When Ba2Sr2As2O [#139] is calculated with r2SCAN meta-GGA, the optical permittivity ε_opt is 7.17, the lowest optical phonon frequency at Γ is 61 cm⁻¹, the highest phonon frequency at Γ with the non-analytical term correction is 353 cm⁻¹ and the mean infrared-active phonon frequency is 81 cm⁻¹.
When rutile GeO2 [P42/mnm] is calculated with r2SCAN meta-GGA, the optical permittivity ε_opt is 4.01, the wavenumber of the softest optical phonon is 167 cm⁻¹, the highest phonon frequency at Γ with the non-analytical term correction is 855 cm⁻¹ and the width of the negative-permittivity region between 770 and 1250 cm⁻¹ is 17 cm⁻¹. In experiments on it, the electronic permittivity is 4.4 (along c).
When KSr3TaO6 [R-3c] is calculated with r2SCAN meta-GGA, the optical permittivity ε_opt is 3.64, the lowest optical phonon frequency at Γ is 71 cm⁻¹ and the highest phonon frequency at Γ with the non-analytical term correction is 693 cm⁻¹.
When K2Be2TeS4 [#66] is calculated with r2SCAN meta-GGA, the optical permittivity ε_opt is 5.57.
When SmVO4 [I41/a] is calculated with DFT (PBEsol), the optical permittivity ε_opt is 5.02, the lowest optical phonon frequency at Γ is 114 cm⁻¹, the highest phonon frequency at Γ with the non-analytical term correction is 903 cm⁻¹ and the width of the negative-permittivity region between 770 and 1250 cm⁻¹ is 98 cm⁻¹.
When LiBr(ClO2) [#12] is calculated with r2SCAN meta-GGA, the optical permittivity ε_opt is 2.86.
When KLiSiF6 [#149] is calculated with r2SCAN meta-GGA, the optical permittivity ε_opt is 1.78, the wavenumber of the softest optical phonon is 93 cm⁻¹, the highest phonon frequency at Γ with the non-analytical term correction is 840 cm⁻¹ and the reciprocal effective permittivity for polarons (1/ε∞ − 1/ε0) is 0.341.
When ferruccite (NaBF4) [Cmcm] is calculated with HSE06 hybrid DFT, the optical permittivity ε_opt is 1.69, the lowest optical phonon frequency at Γ is 46 cm⁻¹ and the highest phonon frequency at Γ with the non-analytical term correction is 1195 cm⁻¹.
We ran r2SCAN meta-GGA on Na5CuO2S [#123] and found that its optical permittivity ε_opt is 3.20, its wavenumber of the softest optical phonon is 90 cm⁻¹, its highest phonon frequency at Γ with the non-analytical term correction is 719 cm⁻¹ and its Na vibrational wavenumber (in phase with its own images) is 200 cm⁻¹.
We ran r2SCAN meta-GGA on CaZrF6 [P-1] and found that its optical permittivity ε_opt is 2.45, its lowest optical phonon frequency at Γ is 77 cm⁻¹, its highest phonon frequency at Γ with the non-analytical term correction is 657 cm⁻¹ and its mean infrared-active phonon frequency is 165 cm⁻¹.
We ran r2SCAN meta-GGA on SrScHO2 [P4/mmm] and found that its optical permittivity ε_opt is 4.26, its wavenumber of the softest optical phonon is 25 cm⁻¹, its highest phonon frequency at Γ with the non-analytical term correction is 1839 cm⁻¹, its largest principal refractive index is 2.09 and its largest principal Born effective charge of Sc is 4.48 e.
When Rb2WO4 [C2/m] is calculated with r2SCAN meta-GGA, the optical permittivity ε_opt is 2.54, the lowest optical phonon frequency at Γ is 38 cm⁻¹ and the highest phonon frequency at Γ with the non-analytical term correction is 938 cm⁻¹.
We ran r2SCAN meta-GGA on TlSbO2 [#15] and found that its optical permittivity ε_opt is 5.33.
We ran HSE06 hybrid DFT on Cs2Ti6O13 [C2/m] and found that its optical permittivity ε_opt is 4.50, its lowest optical phonon frequency at Γ is 62 cm⁻¹ and its highest phonon frequency at Γ with the non-analytical term correction is 940 cm⁻¹.
We ran r2SCAN meta-GGA on RbVB2O6 [#9] and found that its optical permittivity ε_opt is 3.28, its lowest optical phonon frequency at Γ is 45 cm⁻¹ and its highest phonon frequency at Γ with the non-analytical term correction is 1492 cm⁻¹.
When Ba2PbZrO6 [#148] is calculated with r2SCAN meta-GGA, the optical permittivity ε_opt is 4.78, the lowest optical phonon frequency at Γ is 17 cm⁻¹, the highest phonon frequency at Γ with the non-analytical term correction is 734 cm⁻¹ and the mean infrared-active phonon frequency is 143 cm⁻¹.